Calculated properties

compound; symmetry; system; theory; remark; volume [Å³/atom]; observed
CaSc3; P-6m2, no. 187; -; PET-OMAD-S (machine-learned potential); -; 27; -
Au2ZnSnS3Se; P1, no. 1; -; HSE; -; 24; -
ZrGeO4; Cmmm; +1.5% biaxial strain in the (001) plane; MACE-MPA-0 (machine-learned potential); -; 12; unstrained ZrGeO4 (I41/a): volume = 10.41 Å³/atom (diffraction)
Sc2MnAuC; P4/mmm, no. 123; at 2 gigapascals; optPBE-vdW; "not the ground state; doubtful"; 16; -
GdNbO4; P2/c, no. 13; -; r²SCANh; -; 13; -
Sr6SiGeO2; Imm2, no. 44; -; GGA-PBEsol; -; 25; -
ScAlN2; P4/mmm; +1.2% biaxial strain in the (001) plane; WC; -; 10; -
HfZrIn; P4/nmm, no. 129; -; GGA-PBEsol; -; 22; -
AgCuCdSnSeS3; P1, no. 1; -; r²SCAN; -; 24; -
GaSb; P42/mnm, no. 136; -; GGA-PBEsol; -; 30; -
Hf5Ga2C3; R-3m, no. 166; at 8 gigapascals; r²SCAN; -; 15; -
Cu2GeS2Te; Imm2, no. 44; +2% uniaxial deformation along [010]; GGA-PBEsol; -; 21; -
Ba2SrRuS6; R-3, no. 148; -; r²SCAN; "not the ground state; doubtful"; 26; -
TiMo3S6Te2; P3m1, no. 156; -; HSE06+D3(BJ); -; 18; -
BiAlO3; Cm, no. 8; -; MACE-MPA-0 (machine-learned potential); -; 13; -
HfPtAg; I4mm, no. 107; -; GGA-PBEsol; -; 17; -
NiAlSb; F-43m, no. 216; -; HSE; -; 17; -
SrAg2Ga; R-3m, no. 166; -; HSE; -; 25; -
Ba2SrGa2; P-3m1, no. 164; -; DFT-LDA; -; 35; -
MgGa; Pm-3m, no. 221; -; GGA-PBEsol; -; 19; MgGa (I41/a): volume = 19.16 Å³/atom (diffraction)
La6SbAs3Se2; C2, no. 5; -; r²SCAN+SOC; -; 30; -
GaNbO4; C2/m, no. 12; +0.75% biaxial strain parallel to (001); r²SCAN+D3(BJ)-ATM; -; 13; unstrained GaNbO4 (C2): volume = 12.59 Å³/atom (diffraction)
VN2S6; R3, no. 146; +2.25% biaxial strain parallel to (0001); r²SCAN+D3(BJ); -; 18; -
Sc3SbSe2; Immm, no. 71; at 0.5 gigapascals; HSE; -; 22; -
Cd8S6TeSe; Pm, no. 6; -; MACE-MPA-0 (machine-learned potential); -; 28; -
ZrHf3Al2C2; P3m1, no. 156; -; GGA-PBEsol; -; 16; -
IrRhIn2; Fm-3m; -; PBEsol+SOC; -; 16; -
AgAlS2; P3m1, no. 156; -; PET-MAD-S 1.6 (machine-learned potential); -; 18; volume = 18.14 Å³/atom (diffraction)
Al5N2AsSb2; Cm, no. 8; -; HSE; -; 18; -
Ra2YMoO6; Fm-3m; +1.5% biaxial strain in the (001) plane; HSE; -; 15; -
In4As2NP; Cm, no. 8; -; HSE; -; 24; -
Li3Cu; Pmm2, no. 25; -; r²SCAN; doubtful: two programs disagree under PBEsol; 15; -